Simulation summary

## TaCoNi2 (space group Pmmn, No. 59)
r²SCAN results
max. atomic moment: 1.39 Bohr magnetons
saturation magnetisation μ_0M_s: 0.00 T
magnitude of the spin polarization at the Fermi level: 0.00 %
magnetic energy difference ΔE = E_other − E_FM (lowest-energy other order): -84 meV per magnetic atom

## Gd5Y3O12 (space group I2_12_12_1, No. 24)
r²SCAN results
remark: the magnetic order is undecided
max. atomic moment: 6.85 Bohr magnetons
saturation magnetisation μ_0M_s: 0.26 T
magnetic energy difference ΔE = E_other − E_FM (lowest-energy other order): -4 meV per magnetic atom

## γ-brass Co2Zn11
r²SCAN results
max. atomic moment: 0.87 Bohr magnetons
saturation magnetisation μ_0M_s: 0.10 T
magnitude of the spin polarization at the Fermi level: 58 %
magnetic energy difference ΔE = E_other − E_FM (lowest-energy other order): 22 meV per magnetic atom

## Dy3NiSi2 (space group Pnma, No. 62)
r²SCAN results
remark: 4f moments left out; the magnetic order is undecided
max. atomic moment: 0.09 Bohr magnetons
saturation magnetisation μ_0M_s: 0.08 T
magnitude of the spin polarization at the Fermi level: 11 %

## Zr3MoN4 (space group Pm-3m)
r²SCAN results
max. atomic moment: 1.10 Bohr magnetons
saturation magnetisation μ_0M_s: 0.21 T
magnitude of the spin polarization at the Fermi level: 13 %
magnetic energy difference ΔE = E_other − E_FM (lowest-energy other order): 35 meV per magnetic atom

## HfWO4 (space group P2/c)
r²SCAN results
max. atomic moment: 0.76 Bohr magnetons
saturation magnetisation μ_0M_s: 0.00 T
magnetic energy difference ΔE = E_other − E_FM (lowest-energy other order): -30 meV per magnetic atom

## Ni2FeSbO6 (space group R3, No. 146)
r2SCAN+U results
max. atomic moment: 3.97 Bohr magnetons
saturation magnetisation μ_0M_s: 0.00 T
magnetic energy difference ΔE = E_other − E_FM (lowest-energy other order): -29 meV per magnetic atom

## lutetium nickelate (LuNiO3) (space group P2_1/c, No. 14)
HSE results
max. atomic moment: 1.62 Bohr magnetons
saturation magnetisation μ_0M_s: 0.23 T
magnetic energy difference ΔE = E_other − E_FM (lowest-energy other order): 4 meV per magnetic atom
experimental value: ordered moment 0.7 μB (monoclinic P21/n, for Ni, smaller-moment Ni site, charge-ordered)

## Chevrel phase LiMo6Se8
r²SCAN results
remark: the magnetic order is undecided
max. atomic moment: 0.05 Bohr magnetons
saturation magnetisation μ_0M_s: 0.02 T
magnitude of the spin polarization at the Fermi level: 10 %
magnetic energy difference ΔE = E_other − E_FM (lowest-energy other order): 0.0 meV per magnetic atom

## ScV2O4 (space group I4_1/amd, No. 141)
r²SCAN results
max. atomic moment: 1.80 Bohr magnetons
saturation magnetisation μ_0M_s: 0.00 T
magnitude of the spin polarization at the Fermi level: 0.00 %
magnetic energy difference ΔE = E_other − E_FM (lowest-energy other order): -115 meV per magnetic atom

## Ni2RhP (space group I-4, No. 82)
r²SCAN results
remark: the magnetic order is undecided
max. atomic moment: 0.46 Bohr magnetons
saturation magnetisation μ_0M_s: 0.00 T
magnitude of the spin polarization at the Fermi level: 0.00 %
magnetic energy difference ΔE = E_other − E_FM (lowest-energy other order): -3 meV per magnetic atom

## LiFeF3 (space group Cmc2_1, No. 36)
r²SCAN results
max. atomic moment: 3.38 Bohr magnetons
saturation magnetisation μ_0M_s: 0.00 T
magnetic energy difference ΔE = E_other − E_FM (lowest-energy other order): -18 meV per magnetic atom

## BaZnCoF7 (space group P2_1/c, No. 14)
r2SCAN+U results
max. atomic moment: 3.11 Bohr magnetons
saturation magnetisation μ_0M_s: 0.00 T
magnetic energy difference ΔE = E_other − E_FM (lowest-energy other order): -2 meV per magnetic atom

## Y5Mo2O12 (space group C2)
r2SCAN+U results
max. atomic moment: 0.71 Bohr magnetons
saturation magnetisation μ_0M_s: 0.05 T
magnetic energy difference ΔE = E_other − E_FM (lowest-energy other order): 116 meV per magnetic atom

## orthorhombic yttrium nickelate perovskite
r²SCAN results
max. atomic moment: 1.32 Bohr magnetons
magnetic energy difference ΔE = E_other − E_FM (lowest-energy other order): 11 meV per magnetic atom
experimental value: YNiO3 (monoclinic distorted perovskite, insulating state, P21/c): ordered moment 1.4 μB (powder, for Ni)

## B20-type manganese monogermanide
r²SCAN results
max. atomic moment: 3.19 Bohr magnetons
saturation magnetisation μ_0M_s: 0.00 T
magnitude of the spin polarization at the Fermi level: 0.00 %
magnetic energy difference ΔE = E_other − E_FM (lowest-energy other order): -19 meV per magnetic atom
experimental value: ordered moment 1.81 μB (for Mn, in a model of a helix of constant moment, at 1.8 K, by neutron diffraction, on a powder), saturation moment per atom 1 μB (cubic B20 (FeSi type), ceramic, high-field magnetisation)

## MnFeAs (space group P-62m, No. 189)
r²SCAN results
max. atomic moment: 3.74 Bohr magnetons
saturation magnetisation μ_0M_s: 0.00 T
magnitude of the spin polarization at the Fermi level: 0.00 %
magnetic energy difference ΔE = E_other − E_FM (lowest-energy other order): -5 meV per magnetic atom
experimental value: MnFeAs (P4/nmm): ordered moment 3.6 μB (for Mn, neutron diffraction)

## cobalt(II) arsenate (Co3(AsO4)2) (space group P2_1/c, No. 14)
r2SCAN+U results
remark: the magnetic order is undecided
max. atomic moment: 2.62 Bohr magnetons
saturation magnetisation μ_0M_s: 0.22 T
magnetic energy difference ΔE = E_other − E_FM (lowest-energy other order): -10 meV per magnetic atom

## TlNi2S2 (space group I4/mmm, No. 139)
r²SCAN results
remark: the magnetic order is undecided
max. atomic moment: 1.02 Bohr magnetons
saturation magnetisation μ_0M_s: 0.00 T
magnitude of the spin polarization at the Fermi level: 0.00 %
magnetic energy difference ΔE = E_other − E_FM (lowest-energy other order): -2 meV per magnetic atom

## Y3NiAlS7 (space group P63)
r²SCAN results
max. atomic moment: 1.37 Bohr magnetons
saturation magnetisation μ_0M_s: 0.00 T
magnetic energy difference ΔE = E_other − E_FM (lowest-energy other order): -32 meV per magnetic atom

## Mn5Fe4O12 (space group P-1, No. 2)
r2SCAN+U results
max. atomic moment: 3.98 Bohr magnetons
saturation magnetisation μ_0M_s: 0.15 T
magnetic energy difference ΔE = E_other − E_FM (lowest-energy other order): -130 meV per magnetic atom

## Mn3Si (space group I4/mmm)
r²SCAN results
max. atomic moment: 3.33 Bohr magnetons
saturation magnetisation μ_0M_s: 0.26 T
magnitude of the spin polarization at the Fermi level: 77 %
magnetic energy difference ΔE = E_other − E_FM (lowest-energy other order): -159 meV per magnetic atom
experimental value: Mn3Si (D0_3, Fm-3m): ordered moment 0.19 μB (for Mn, 4.2 K, B/D sites)

## Ba2LaCu2TaO8 (space group P4/mmm, No. 123)
HSE results
max. atomic moment: 0.68 Bohr magnetons
saturation magnetisation μ_0M_s: 0.00 T
magnetic energy difference ΔE = E_other − E_FM (lowest-energy other order): -134 meV per magnetic atom

## TiFeGe (space group P-62m, No. 189)
r²SCAN results
max. atomic moment: 2.29 Bohr magnetons
saturation magnetisation μ_0M_s: 0.00 T
magnitude of the spin polarization at the Fermi level: 0.00 %
magnetic energy difference ΔE = E_other − E_FM (lowest-energy other order): -92 meV per magnetic atom